Calculated properties

[r²SCAN+rVV10] L12 MnNi3 (Pm-3m, no. 221), -2% strain applied along the [001] axis: volume = 11.0 Å³/atom; vs measured: unstrained MnNi3 (Pm-3m): volume 11.60 Å³/atom (diffraction)
[MACE-MPA-0 (machine-learned potential)] Mn2FeGa (P4/mmm, no. 123): elastic constant C44 = 117.3 GPa, Poisson's ratio (Hill average) = 0.317, longitudinal speed of sound in a polycrystal = 5.197 km/s, transverse speed of sound in a polycrystal = 2.689 km/s, elastic Debye temperature = 383.5 K
[r²SCAN+SOC] Cu2ZrP2 (P-3m1, no. 164): volume = 15.4 Å³/atom
[r2SCAN meta-GGA] Cd2ZnSSe2 (P3m1, no. 156): energy of formation = -0.78 eV/atom
[r²SCAN+SOC] SrAgSn (P6_3/mmc, no. 194) (remark: doubtful: it relaxed to a cell whose proportions differ from the given one's by over 8%; without LO-TO splitting): top optical phonon = 154 cm-1
[r2SCAN meta-GGA] VBiO5 (C2/c, no. 15), +1.5% biaxial strain parallel to (001): longest distance from Bi to its first shell of neighbours = 2.129 Å, strain normal to the (001) plane = -0.754 %
[DFT (PBEsol)] Ag2CuSnS4 (I-4, no. 82): elastic constant C33 = 82.67 GPa, elastic constant C44 = 24.09 GPa, Poisson's ratio (Hill average) = 0.391, longitudinal speed of sound in a polycrystal = 4.301 km/s, transverse speed of sound in a polycrystal = 1.820 km/s, elastic Debye temperature = 220.5 K
[HISS] TiRh2 (Cmmm, no. 65), +1% biaxial strain parallel to (001): density of states within about 0.2 eV of the Fermi level = 0.427 states/eV per atom, energy relative to the unstrained cell = 2.992 meV/atom, mean in-plane stress, positive in tension = 3.455 GPa
[r2SCAN meta-GGA] SnCd4Se4Te (R3m) (remark: doubtful: it includes the strain energy of another functional's geometry): energy of formation = -0.56 eV/atom
[HSE06 hybrid DFT] ZrRhNiIn (F-43m, no. 216): energy of formation = -0.67 eV/atom
[MACE-MPA-0 (machine-learned potential)] B4NPAs2 (Pm, no. 6) (remark: doubtful: the cell is unstable against strain in DFT): elastic Debye temperature = 659.0 K
[HSE06 hybrid DFT] BeCdGeS2O2 (C2, no. 5): mean electron mass = 0.27 m_e
[r2SCAN meta-GGA] CsNa2BiBr6 (R3, no. 146): static permittivity = 8.3
[r2SCAN meta-GGA] BaAg3Si (I4mm, no. 107): volume = 23.3 Å³/atom
[HSE06 hybrid DFT] MgAu2Sn (Pm, no. 6): computed band gap = 0.00 eV
[r²SCAN+D3(BJ)] NiO2 (R-3m) (remark: without LO-TO splitting): top optical phonon = 683 cm-1
[SOGGA11] tetragonal SiS2 (I-42d), -0.8% biaxial strain in the (110) plane: computed band gap = 3.48 eV
[PBEsol+DMFT] TiAuAl (F-43m, no. 216): largest lasting moment of a d shell in the paramagnet = 0.050 μB, largest instantaneous moment of a d shell = 1.637 μB
[optPBE-vdW] InGaAl2P4 (Amm2): energy of formation = -0.51 eV/atom
[DFT (PBEsol)] Ti3AuN (P6_3/mmc, no. 194): volume = 13.7 Å³/atom
[PET-OMat-S (machine-learned potential)] AgAuAl2Se4 (I-4, no. 82): volume = 25.1 Å³/atom
[r2SCAN meta-GGA] NbCrN (P4/nmm, no. 129), shear strain of +3% between the [100] and [001] directions: computed band gap = 0.00 eV
[vdW-DF-cx] ordered Sr2Zn0.5Cd0.5Bi2 (Cm, no. 8): volume = 33.4 Å³/atom
[B3PW91] Sc2GeSb2Te7 (P-3m1), +2% biaxial strain in the (0001) plane: computed band gap = 1.33 eV